TM gives CuTaGe$_{2}$ (P4/nmm) (remark: doubtful: the cell isn't fully relaxed) an enthalpy of formation of -0.29 eV atom⁻¹. DFT (PBEsol) gives BaCa2PSb (P4mm) an enthalpy of formation of -1.03 eV atom⁻¹. WC predicts that ZnMnSr$_{2}$O$_{2}$Se$_{2}$ (Cm) (remark: doubtful: it includes the strain energy of another functional's geometry) has an enthalpy of formation of -1.85 eV atom⁻¹. BLYP predicts that PtIrLa (Imma) (remark: doubtful: it includes the strain energy of another functional's geometry) has an enthalpy of formation of -0.91 eV atom⁻¹. LDA+SOC gives Fr$_{2}$S$_{3}$ (Cmc2$_{1}$) (remark: doubtful: it includes the strain energy of another functional's geometry) an enthalpy of formation of -0.88 eV atom⁻¹. DFT-LDA predicts that Cd$_{3}$AuCa (I4mm) (remark: doubtful: it includes the strain energy of another functional's geometry) has an enthalpy of formation of -0.35 eV atom⁻¹. SevenNet-0 (machine-learned potential) predicts that HgMg$_{2}$O$_{3}$ (R-3m) has an enthalpy of formation of -1.90 eV atom⁻¹. PET-OMat-S (machine-learned potential) predicts that AlCuPt$_{2}$ (I4/mmm) has an enthalpy of formation of -0.71 eV atom⁻¹. PET-MAD-S 1.6 (machine-learned potential) predicts that ordered Rb$_{1.5}$K$_{0.5}$Po (P-4m2) has an enthalpy of formation of -1.10 eV atom⁻¹. r2SCAN+SOC predicts that BiSn$_{3}$In$_{2}$Au$_{4}$Sb$_{2}$ (I-42m) has an enthalpy of formation of -0.05 eV atom⁻¹. BEEF-vdW predicts that AgBr3 (R-3m) has an enthalpy of formation of -0.37 eV atom⁻¹. PET-MAD-S 1.6 (machine-learned potential) gives InLiNa$_{2}$Cl$_{6}$ (R3) an enthalpy of formation of -1.82 eV atom⁻¹. AM05 predicts that Al$_{4}$InAuY (P4/mmm) (remark: doubtful: it includes the strain energy of another functional's geometry) has an enthalpy of formation of -0.31 eV atom⁻¹. DFT (r2SCAN) gives gallium orthoniobate (Pnc2) an enthalpy of formation of -2.54 eV atom⁻¹. SevenNet-l3i5 (machine-learned potential) predicts that D022 Pd$_{3}$Ta (I4/mmm) has an enthalpy of formation of -0.49 eV atom⁻¹. In experiments on Pd3Ta (I4/mmm), the formation enthalpy is -144.4 kJ/mol (direct synthesis calorimetry at 1473 K). BEEF-vdW predicts that Pt$_{3}$Ru (Cmmm) has an enthalpy of formation of 0.07 eV atom⁻¹. DFT (PBEsol) predicts that HfNbB$_{2}$ (Amm2) has an enthalpy of formation of -0.81 eV atom⁻¹. PET-OMat-S (machine-learned potential) gives nickel monoboride (I4$_{1}$/amd) an enthalpy of formation of -0.22 eV atom⁻¹. Experiment gives NiB (orthorhombic, Cmcm) a formation enthalpy of -46.4 kJ/mol, or -0.24 eV/atom (298 K). hybrid DFT (HSE06) gives GaCd$_{2}$CsSe$_{4}$ (I-42m) an enthalpy of formation of -0.81 eV atom⁻¹. revTPSS gives ordered Mg$_{0.6}$Cd$_{0.4}$O (Immm) (remark: doubtful: it includes the strain energy of another functional's geometry) an enthalpy of formation of -2.04 eV atom⁻¹. PBEsol+D3 predicts that BaAgBiSeS2 (Pm) (remark: doubtful: it includes the strain energy of another functional's geometry) has an enthalpy of formation of -0.93 eV atom⁻¹. LAK gives LiCd2InTeSe3 (Cm) (remark: doubtful: it includes the strain energy of another functional's geometry) an enthalpy of formation of -0.88 eV atom⁻¹. DFT (PBEsol) gives pyrite-type silicon diarsenide (Pa-3) an enthalpy of formation of -0.01 eV atom⁻¹. When SiAs2 (Pbam) is measured, the formation enthalpy is -11.1 kJ/mol, or -0.03835 eV/atom (298 K, direct synthesis drop calorimetry). revTPSS gives NbTaLu$_{2}$Se$_{8}$ (P2) (remark: doubtful: it includes the strain energy of another functional's geometry) an enthalpy of formation of -1.10 eV atom⁻¹.